Computed values

- Ru2NiAgAl6 (C2), Si(Al) (site 4 of 6), site fraction 1/18: vdW-DF density of states within about 0.4 eV of the Fermi level 0.296 states/eV per atom
- Sr3CuSn3 (P-1), Ba(Sr) (14-fold site), site fraction 1/12: hybrid DFT (HSE06) density of states within about 0.4 eV of the Fermi level 0.271 states/eV per atom
- MgV2O4 (R3m): DFT (r2SCAN) density of states within about 0.4 eV of the Fermi level 0.336 states/eV per atom, spin polarisation near the Fermi level 99.98 %, largest spin moment on one atom 1.636 μB [experiment: MgV2O4 (tetragonally distorted spinel, I-4m2): ordered moment 0.47 μB (for V, neutron diffraction)]
- W7Mo5 (Cmmm), neutral Mo(W) (site 2 of 3), calculated in a cell of 24 atoms: DFT (PBEsol) density of states within about 0.4 eV of the Fermi level 0.570 states/eV per atom
- CaIrPtSi2 (P4/nmm): hybrid DFT (HSE06) density of states within about 0.4 eV of the Fermi level 0.294 states/eV per atom
- Zr2NiAl8 (P4/mmm), neutral Zr(i), calculated in a cell of 44 atoms: optB88-vdW density of states within about 0.4 eV of the Fermi level 0.387 states/eV per atom
- Fe2CoSn (F-43m): r2SCAN+rVV10 density of states within about 0.4 eV of the Fermi level 0.713 states/eV per atom, spin polarisation near the Fermi level -50.90 %, largest spin moment on one atom 2.945 μB
- Ag3Cu4 (R-3m): DFT (PBEsol) density of states within about 0.4 eV of the Fermi level 0.287 states/eV per atom
- Y2IrGa3 (P63/mmc), Si substituting for Ga, 1 in 18: DFT (PBEsol) density of states within about 0.4 eV of the Fermi level 0.615 states/eV per atom
- U2N2Te (I4/mmm), C(N), site fraction 1/10: DFT (PBEsol) density of states within about 0.4 eV of the Fermi level 1.612 states/eV per atom, spin polarisation near the Fermi level 87.70 %, net spin moment of the cell 18.97 μB, largest spin moment on one atom 1.448 μB
- MgScCu2Ga2 (P-3m1), neutral Mg(Cu), calculated in a cell of 36 atoms: r2SCAN+rVV10 density of states within about 0.4 eV of the Fermi level 0.376 states/eV per atom
- SnSi3CGe3 (Amm2): hybrid DFT (HSE06) density of states within about 0.4 eV of the Fermi level 0.207 states/eV per atom
- CoPt3Ni4 (P4/mmm), Fe(Pt) (site 1 of 2), with 16.7% iron: DFT (PBEsol) density of states within about 0.4 eV of the Fermi level 1.238 states/eV per atom, spin polarisation near the Fermi level -43.82 %, net spin moment of the cell 12.86 μB, largest spin moment on one atom 3.013 μB
- Nb6CuPb (Pm-3): DFT (PBEsol) density of states within about 0.4 eV of the Fermi level 1.247 states/eV per atom, energy of mixing from Nb3Cu and Nb3Pb in the Pm-3n structure 62.51 meV/atom
- L12 VCo3, Fe(V), site fraction 1/8: BLYP density of states within about 0.4 eV of the Fermi level 1.182 states/eV per atom, spin polarisation near the Fermi level 5.55 %, net spin moment of the cell 4.692 μB, largest spin moment on one atom 2.595 μB
- RhAuCu14 (Amm2): hybrid DFT (HSE06) density of states within about 0.4 eV of the Fermi level 0.262 states/eV per atom
- tungsten diarsenide (C2/m), neutral W(i), calculated in a cell of 36 atoms: HSEsol density of states within about 0.4 eV of the Fermi level 0.301 states/eV per atom
- Sr2Cu (Pnma), Ca substituting for Sr (site 1 of 2), 1 in 16: DFT (PBEsol) density of states within about 0.4 eV of the Fermi level 0.832 states/eV per atom
- indium(III) antimonide-IV (Cmcm), Li(In) (site 1 of 2), site fraction 1/12: DFT (r2SCAN) density of states within about 0.4 eV of the Fermi level 0.329 states/eV per atom
- ZrV3Mo2N6 (P3m1), neutral v(Zr), calculated in a cell of 48 atoms: DFT (r2SCAN) density of states within about 0.4 eV of the Fermi level 0.543 states/eV per atom
- Rh3Co7 (P-6m2), Ni(Rh) (site 1 of 2), with 16.7% nickel: DFT (PBEsol) density of states within about 0.4 eV of the Fermi level 1.152 states/eV per atom, spin polarisation near the Fermi level -20.85 %, net spin moment of the cell 27.03 μB, largest spin moment on one atom 1.790 μB
- Al4Ta2C5 (C2/m), neutral Al vacancy (4-fold site), 33-atom cell: mBEEF density of states within about 0.4 eV of the Fermi level 0.281 states/eV per atom
- Sc2Se (P-3m1), neutral V(Se), calculated in a cell of 27 atoms: r2SCAN+SOC density of states within about 0.4 eV of the Fermi level 1.145 states/eV per atom
- Cu3AsTe4 (I-42m): HSE12 density of states within about 0.4 eV of the Fermi level 0.074 states/eV per atom